First-principles data

Calculations on trigonal SrCd₂As₂ in P3̄m1 with r²SCAN yield a computed band gap of 0.8 eV.

With PW91, we obtain for orthorhombic CoCuGe₂ in Pmn2₁ (+0.5% biaxial strain in the (100) plane) a density of states within about 0.2 eV of the Fermi level of 0.394 states/eV per atom.

Calculations on orthorhombic CoNiGeSi in Pmm2 with PBEsol yield a volume of 12 Å³ per atom.

With PBEsol, we obtain for fluorite-type SnO₂ a volume of 11 Å³ per atom. In the lab, SnO2 (P42/mnm) shows a volume of 11.91 Å³/atom (diffraction).

With rSCAN, we obtain for hexagonal BeAl₂P₂S in P6̄m2 (on the lattice of BeSc2P2S) (remark: doubtful) a hole mass (harmonic mean over directions) of 0.432 m_e.

With rigid-ion Morse (force field), we obtain for Sr2CaO3 in P-3m1 a bulk modulus of 88 GPa.

Calculations on TaB2 in P63/mmc (on the lattice of WB2) with r²SCAN yield a density of states within about 0.4 eV of the Fermi level of 0.097 states/eV per atom.

With r²SCAN+rVV10, we obtain for tetragonal PIrO₃ in P4mm (at 5 GPa) a density of states within about 0.2 eV of the Fermi level of 0.467 states/eV per atom.

With RPBE, we obtain for tetragonal Sc₃InN₄ in P4/mmm a volume of 12 Å³ per atom.

With r²SCAN, we obtain for rhombohedral Sb₂B₃N₅ in R3m (at 10 GPa) a volume of 9 Å³ per atom.

Calculations on monoclinic InGa₃O₆ in Cm with PET-OMat-S (machine-learned potential) yield a volume of 12 Å³ per atom.

With r²SCAN, we obtain for tetragonal WRuN in P4/nmm (-1.2% uniaxial strain along [100]) a volume of 11 Å³ per atom.

Calculations on monoclinic InNbO₂Te₂ in P2₁ (+2% uniaxial strain along [001]) with PBEsol yield a lattice constant a of 6.408 Å, a lattice constant b of 6.063 Å, a lattice constant c of 6.548 Å, a density of 6.579 g/cm³, a mean distance to the nearest neighbour of 2.269 Å and a shortest distance from O to its first shell of neighbours of 1.824 Å.

With HSE06@PBE, we obtain for hexagonal InGaTe₂ in P6̄m2 a computed smallest direct gap of 0.855 eV.

Calculations on tetragonal PbZnO₂ in P4mm with r²SCAN (remark: doubtful) yield a hole mass (harmonic mean over directions) of 0.825 m_e.

With PBEsol, we obtain for a two-dimensional (2D) nanosheet of In₃Al₂GaSe₄Te₂ (+1.5% uniaxial strain along a shortest lattice vector) an ionization potential of 5.7 eV.